At the r²SCAN+U level, Rb2UBr6 (space group P21/c) shows a density of 4.22 g/cm³ and an energy above competing phases of -57 meV/atom.

At the RPBE level, CuCaN (space group P4<sub>2</sub>/mmc) (remark: −1.69 eV on another face) shows an adsorption energy of CO by RPBE of -1.30 eV.

At the r²SCAN level, HfLa<sub>2</sub>O<sub>5</sub> (space group Pnma) shows a volume of 16.4 Å³/atom.

According to HSE, Al<sub>10</sub>MgLi<sub>8</sub>O<sub>20</sub> (space group P-1) has a theoretical band gap of 8.16 eV.

At the r²SCAN level, AlPd<sub>2</sub>O<sub>6</sub> (space group P4<sub>2</sub>/mnm) shows a net magnetic moment of 0.11 μB/atom.

According to HSE, CoZn<sub>7</sub>Se<sub>8</sub> (space group F-43m) has a theoretical band gap with spin-orbit coupling of 2.58 eV.

At the r²SCAN level, the 2H-InCuO<sub>2</sub>(21-30) surface (space group P6<sub>3</sub>/mmc) shows a surface energy of 1.01 J/m2.

At the r²SCAN level, ReAg<sub>3</sub>O<sub>6</sub> (space group R-3) shows a shear modulus of 29 GPa and a Young's modulus of 81 GPa.

According to HSE, layered MnLi<sub>2</sub>O<sub>3</sub> has a theoretical least direct gap of 4.21 eV. Measurements on it find a band gap of 2.17 eV (powder, diffuse reflectance).

According to r²SCAN, Rh<sub>6</sub>Cu<sub>3</sub>LiO<sub>12</sub> (space group P-31m) (remark: the magnetic order is undecided) has a largest atomic moment of 0.16 μB, a magnetisation of 0.09 T, a size of the spin polarisation at Fermi level of 78 % and a lead of parallel spins over the best other order of 0.0 meV per magnetic atom.

According to derived from a search for surface states (r²SCAN+rVV10), BeCd<sub>2</sub>Te<sub>3</sub> (space group Cmc2<sub>1</sub>) (remark: may differ on a face or cut of like energy) has a share of the crystal's semilocal gap that the face keeps of 100 %.

According to r²SCAN, RhTi2Se4 (space group C2/m) has a volume of 19.1 Å³/atom.